Compound & Symmetry & System & Method & Remark & Result & observed \\
\hline
RbBa23Sr8O32 & P4/mmm, No. 123 & - & r2SCAN0 & - & calculated Eg 1.5 eV & - \\
Li2VSiO5 & P4/nmm, No. 129 & - & r2SCAN+U & - & bulk modulus K 114 GPa & bulk modulus 99 GPa (single crystal, 295 K, high-pressure single-crystal XRD to 8.5 GPa) \\
Ti13Co8Al9 & R3m, No. 160 & - & r²SCAN & - & modulus of rigidity 102 GPa; modulus of elasticity 251 GPa & - \\
Ti3AlC4 & Pm-3m, No. 221 & dilute-limit Zr incorporation & r²SCAN & - & solution enthalpy ΔH_sol of zirconium -3.11 eV; Zr solution enthalpy at saturation -0.95 eV; misfit volume of Zr 7.2 Å^3 & - \\
pyrite-type MgTe2 & Pa-3 & (100) surface & r2SCAN+rVV10 & - & IP 5.3 eV & - \\
Ta3NbC4 & Cmmm & (201) surface, sites: 1 & RPA, on RPBE's structures & - & adsorption energy ΔE_ads of H at the random-phase approximation (RPA) level 0.10 eV & - \\
Li2FePd3 & P4/mmm, No. 123 & - & r²SCAN & - & mean atomic volume 13 Å^3/atom & - \\
(01-15) Nb6Zn7 surface & R-3m, No. 166 & - & r²SCAN & - & surface energy γ 2.3 J/m^2 & - \\
TaW3 & Immm, No. 71 & Fe_i & r²SCAN & with the framework broken & binding energy of an extra iron atom to the host lattice -6.58 eV & - \\
Cu2HgO4 & I41/a & - & r2SCAN, with faces that a learned potential relaxed and DFT didn't & - & E_f (5 nm NP, from slabs relaxed by MLIP, not DFT) -0.452 eV per atom & - \\
(110) LiTl5O8 surface & F-43m, No. 216 & - & r²SCAN & on (110), nearest to O & r2SCAN E_act for H2_ads dissociation 0.73 eV; r2SCAN E_act for surface dissociation of H2 (gas-phase initial state) 0.641 eV; transition-state energy ETS for dissociative adsorption of H2 (r²SCAN) 0.64 eV & - \\
CaMgO2 & R-3m, No. 166 & - & r²SCAN & - & magnetic moment per atom 0.0 Bohr magnetons per atom & - \\
Sr2HfO4 & P4_2/ncm, No. 138 & - & r²SCAN & - & magnetic moment per atom 0.0 Bohr magnetons per atom & - \\
ordered Mg0.5Cd0.5SnAs2 & I-4, No. 82 & Ga_Sn & the study of a defect (r2SCAN+rVV10, against HSE06's band edges) & - & defect formation energy at mid-gap under the most favorable growth conditions 0.58 eV; defect formation energy at mid-gap on the lowest-energy site under the most favorable growth conditions 0.58 eV & - \\
CaSiP2 & P41212 & - & an optimally tuned hybrid (PBE-based) & - & calculated lowest direct band gap minus fundamental band gap from the optimally tuned hybrid 0.00 eV; optimally tuned short-range exact-exchange fraction 24.5 %; spatial spread of the Wannier orbital on which the hybrid functional is tuned 2.97 Å² & - \\
NaGeTe2 & P-1, No. 2 & - & r2SCAN+rVV10 & - & magnetic moment per atom 0.0 Bohr magnetons per atom & - \\
Ca3Pt2In & Fd-3m, No. 227 & - & r²SCAN & - & modulus of rigidity 29 GPa; modulus of elasticity 75 GPa & - \\
Gd2C & R-3m & - & vdW-DF-cx & - & interlayer sliding barrier 5.22 meV/Å^2; energy barrier for interlayer sliding at the more resistant gap if two exist 5.22 meV/Å^2 & - \\
AgCd2InSe4 & I-42m & - & r2SCAN+rVV10 & - & mass density 5.66 g/cc; decomposition energy ΔEd (compound minus competing phases) 1 meV per atom; cohesion energy 3.02 eV per atom & - \\
norsethite BaMg(CO3)2 & R-3c, No. 167 & - & a hybrid's calculation of manganese's light (HSE06 ΔSCF on r2SCAN+U's structure, scaled to measurement) & - & Mn²⁺ emission energy 1.913 eV & - \\
Sr5Si2P & I4/mcm, No. 140 & - & r2SCAN+rVV10 & - & modulus of rigidity 27 GPa; modulus of elasticity 65 GPa & - \\
Sr4Ca3CdCo4(PO4)8 & P1, No. 1 & - & r2SCAN+U & - & magnetic moment per atom 0.0 Bohr magnetons per atom & - \\
Sc4Sb3 & I-43d & (100) surface & RPBE & - & adsorption energy of atomic nitrogen at the GGA-RPBE level -2.96 eV & - \\
Ti5Al2C3 MAX phase & - & - & r²SCAN & - & calculated Eg 0.0 eV & - \\
(11-26) LaMg2Ni9 surface & R-3m, No. 166 & - & r²SCAN & - & surface energy γ 1.7 J/m^2 & - \\
CaAg5In & Pnma & (100) surface & r²SCAN & - & work function φ 4.2 eV & - \\
Nb5Pt3O & P6_3/mcm, No. 193 & - & r²SCAN & - & modulus of rigidity 72 GPa; modulus of elasticity 196 GPa & - \\
MgVO3 & Pnma, No. 62 & - & r2SCAN+U & - & E_form -2.7 eV per atom & - \\
LiPt2Ge & Cmcm, No. 63 & - & r²SCAN & - & magnetic moment per atom 0.0 Bohr magnetons per atom & - \\
ordered AgIn0.5Ga0.5S2 & I-4, No. 82 & - & HSE & - & calculated smallest direct gap 1.83 eV & - \\
K2Mo2O7 & P-1, No. 2 & - & r2SCAN+rVV10 & - & mass density 3.74 g/cc; decomposition energy ΔEd (compound minus competing phases) -26 meV per atom; cohesion energy 5.33 eV per atom & - \\
SrHgCd2 & Cmcm, No. 63 & - & r²SCAN & - & mass density 8.04 g/cc; decomposition energy ΔEd (compound minus competing phases) 7 meV per atom; cohesion energy 1.48 eV per atom; density of states at the Fermi energy 0.45 per eV per atom & - \\